First-principles data

Q: What does HSE06 give for Na4GaAl2Si3O12I in Cc?
A: The calculated energy gap is 5.3 eV.

Q: What does HSEsol give for Cu2ZnSiTe4 in No. 82?
A: The calculated energy gap is 1.4 eV.
Experiment gives Cu2ZnSiTe4 (stannite, I-42m) a band gap of 1.47 eV (300 K, direct).

Q: What does r2SCAN give for Cs2Cr3Te6 in C2/m?
A: The calculated energy gap is 0.0 eV.

Task: estimate the HSE06 result for Ge2Te3 in No. 2.
Answer: calculated energy gap 1.2 eV

Q: What does HSE06 give for BiMgF6 in No. 148?
A: The calculated energy gap is 0.9 eV.

Task: estimate the an optimally tuned hybrid with spin-orbit coupling result for Sr5Al6O14 in No. 36.
Answer: calculated energy gap 7.2 eV

Task: estimate the HSE06 result for yttrium pyrogermanate (Y2Ge2O7) in No. 14.
Answer: calculated energy gap 5.9 eV

Q: What does DD-RSH-CAM with spin-orbit coupling give for InPF6 in R-3?
A: The calculated energy gap is 7.6 eV.

Task: estimate the evGW0 result for ZnHfN2 in No. 156.
Answer: calculated energy gap 3.5 eV

Q: What does HSE06 give for Ba2CaC6O6N6 in R-3?
A: The calculated energy gap is 6.0 eV.

Task: estimate the r2SCAN+rVV10 result for Sc4Al4O11 in No. 1.
Answer: calculated energy gap 1.9 eV

Q: What does DD-RSH-CAM with spin-orbit coupling give for rhombohedral lanthanum aluminate?
A: The calculated energy gap is 6.3 eV.
Measurements on it find a band gap of 5.6 eV (single crystal, optical measurement).